Calculated properties

Formula  Space group  System  Theory  Remark  Result  experimental value
trigonal BrI<sub>3</sub>Pb<sub>2</sub>  P-3m1  using the Ba<sub>2</sub>I<sub>3</sub>Br cell parameters  GGA-PBEsol  doubtful  m<sub>h</sub>* (harmonic average over directions) 1.040 m_0  -
trigonal Al<sub>4</sub>As<sub>5</sub>In<sub>2</sub>Sb  P3m1  -  rSCAN  -  m<sub>h</sub>* (harmonic average over directions) 0.260 m_0  -
cubic CrTiV<sub>2</sub>  Fm-3m  -  HSE  -  lowest zone-center optical phonon frequency (negative if imaginary) 151.3 cm^-1  -
monoclinic nickel aluminum chloride NiAlCl6  No. 12  -  HSE  -  maximum local spin moment 0.964 μ_B  -
rhombohedral Ag<sub>2</sub>Te<sub>3</sub>  R-3m  -  HSE06+D3(BJ)  -  theoretical energy band gap 0.00 eV  -
Cu3Au-type Ni<sub>3</sub>Sn  -  biaxially strained by +1% in the (001) plane  GGA-PBEsol  -  theoretical energy band gap 0.00 eV  unstrained Ni3Sn (P63/mmc): band gap = 0 eV (metallic, no gap)
cubic Ni<sub>3</sub>Se<sub>4</sub>V  P-43m  -  PET-OMat-S (machine-learned potential)  -  volume 20.3 Å3/atom  -
rhombohedral Hg<sub>7</sub>Se<sub>6</sub>Te  R3m  1.5 GPa  HSE  -  theoretical energy band gap 0.00 eV  -
tetragonal AsNi<sub>6</sub>Ti  P4/mmm  -  MACE-MPA-0 (machine-learned potential)  -  volume 11.7 Å3/atom  -
Li2HgSiSSe3  Cm  Cm order with 50% unlike pairs  PBE0  doubtful: it includes the strain energy of another functional's geometry  energy relative to the Cm ordering with 67% unlike pairs -0.166 meV per atom  -
hexagonal Si<sub>2</sub>Y  -  ε_[0001] = -2%, uniaxial  r²SCAN  -  theoretical energy band gap 0.00 eV  unstrained Si2Y (phase not stated): band gap = 0 eV (metallic, no gap)
monoclinic BrCdClFK  Cm  -  GGA-PBEsol  -  effective mass of electrons 0.42 m_0  -
orthorhombic Co<sub>2</sub>Ni<sub>4</sub>PdPt  Pmm2  -  GGA-PBEsol  -  theoretical energy band gap 0.00 eV  -
tetragonal Al<sub>4</sub>Co<sub>3</sub>Rh  P4/mmm  ε_[001] = +0.75%, uniaxial  r²SCAN  -  N(E) within ~0.2 eV of E<sub>F</sub> 0.445 states/eV per atom; elastic strain energy 0.499 meV per atom; stress along the uniaxial loading direction (positive for tension) 2.059 GPa  -
tetragonal Al<sub>5</sub>Pt<sub>2</sub>Ti  I4/mmm  -  vdW-DF-cx  -  N(E) within ~0.2 eV of E<sub>F</sub> 0.309 states/eV per atom  -
orthorhombic As<sub>2</sub>CdSn  Ama2  -  WC  -  formation energy -0.06 eV atom⁻¹  As2CdSn (I-42d): formation enthalpy = -60.7 kJ/mol